Task: estimate the mBEEF result for orthorhombic La2Pt intermetallic in Pnma.
Answer: V/N 28.1 Å^3/atom

Q: What does r²SCAN+rVV10 give for cubic Ti3Ag intermetallic in Pm-3m?
A: The ΔHf is 0.11 eV atom⁻¹.

Task: estimate the DFT-LDA result for rhombohedral W2Co3Cu intermetallic in R-3m (constrained to the Nb2Co3Cu lattice).
Answer: magnetic moment 0.00 μ_B/atom

Q: What does DFT (PBEsol) give for tetragonal Ag4Y3SbO4S4 in I4mm?
A: The ΔHf is -1.69 eV atom⁻¹.

Task: estimate the r2SCAN meta-GGA result for orthorhombic Mg4La2AuAg intermetallic in Amm2 (under biaxial strain of +3.6% in the (010) plane).
Answer: V/N 25.5 Å^3/atom

When unstrained KHF2 (I4/mcm) is measured, the bulk modulus is 25.1 GPa (powder).
Q: What does DFT (PBEsol) give for hexagonal KHF2 in P63/mmc (constrained to the TlHF2 lattice)?
A: The incompressibility is 11 GPa.

Task: estimate the DFT (PBEsol) result for monoclinic InAl3N3P in Cm.
Answer: calculated energy band gap 0.00 eV

Q: What does r2SCAN meta-GGA give for tetragonal CaLiSeF in P4/nmm (constrained to the SrLiSeF lattice)?
A: The calculated energy band gap is 3.45 eV.

Q: What does HSE06+D3 give for monoclinic GeBr4 in C2/c (P = 8 GPa)?
A: The cell length a is 11.20 Å, the lattice constant b is 4.970 Å, the unit cell dimension c is 9.910 Å, the crystal density is 5.279 g/cm³ and the nearest-neighbor distance averaged over all atoms is 2.249 Å.

Q: What does HSE06+D3(BJ) give for Zr2SSe3 in Pmm2 (remark: doubtful)?
A: The calculated energy band gap is 0.34 eV.

Q: What does AM05 give for tetragonal ordered Cd0.4Hg0.2Zn0.4Te in I-4m2?
A: The ΔHf is -0.26 eV atom⁻¹.

Task: estimate the PBEsol+DMFT result for rhombohedral Y2Zr2Rh3 intermetallic in R-3m.
Answer: calculated energy band gap 0.00 eV

Task: estimate the LDA+SOC result for UWN4 in P4/mmm (+1% biaxial strain in the (001) plane).
Answer: average DOS within approximately ±0.2 eV of the Fermi level 0.482 states/eV per atom

Q: What does HSE12s give for rhombohedral tantalum niobium vanadium carbide TaNbV2C3 in R3m?
A: The V/N is 10.8 Å^3/atom.

Q: What does r2SCAN meta-GGA give for triclinic iron rhodium sulfide FeRh2S4 in P-1?
A: The ΔHf is -0.57 eV atom⁻¹.

Q: What does SevenNet-l3i5 (machine-learned potential) give for hexagonal Au5Cd intermetallic in P-62m?
A: The lowest zone-centre optic mode frequency (negative when imaginary) is 31.31 1/cm.

Q: What does mBJ give for tetragonal rubidium copper manganese telluride RbCuMnTe2 in I-4m2 (+2.4% [001] uniaxial strain, lateral dimensions fixed)?
A: The maximum atom-resolved spin moment is 4.163 Bohr magnetons.

Task: estimate the r2SCAN meta-GGA result for rhombohedral europium tin zinc telluride Eu3SnZnTe5 in R3m (P = 0.5 GPa).
Answer: magnetic moment 2.10 μ_B/atom

Task: estimate the HSE06 hybrid DFT result for orthorhombic ordered Ba0.5Sr0.5MgIn3 in C222 (under biaxial strain of -4.5% in the (001) plane).
Answer: average DOS within approximately ±0.2 eV of the Fermi level 0.286 states/eV per atom, energy difference ΔE with respect to the unstrained lattice 35.85 meV atom⁻¹ and average in-plane stress (σxx + σyy)/2 (tensile > 0) -4.692 GPa

Q: What does HSE06 hybrid DFT give for monoclinic Cr3PtAu4 intermetallic in P2/m (under uniaxial strain of +1.2% in the [100] direction)?
A: The average DOS within approximately ±0.4 eV of the Fermi level is 0.315 states/eV per atom and the maximum atom-resolved spin moment is 3.942 Bohr magnetons.

Task: estimate the DFT (PBEsol) result for Sc2Se3 in Fddd (-1.5% uniaxial strain along [001]).
Answer: V/N 23.0 Å^3/atom

Q: What does r2SCAN meta-GGA give for tetragonal copper zinc oxide Cu2ZnO4 in I41/a (under biaxial strain of -1.2% in the (001) plane)?
A: The lattice strain Δd/d0 of the (001) planes is 0.866 %.

Task: estimate the MACE-MPA-0 (machine-learned potential) result for monoclinic hafnium molybdenum zirconium nitride HfMoZr4N6 in Pm (under uniaxial strain of +2.4% in the [001] direction).
Answer: V/N 12.0 Å^3/atom

Q: What does MEAM (force field) give for hexagonal MnFe intermetallic in P6mm?
A: The V/N is 12.2 Å^3/atom.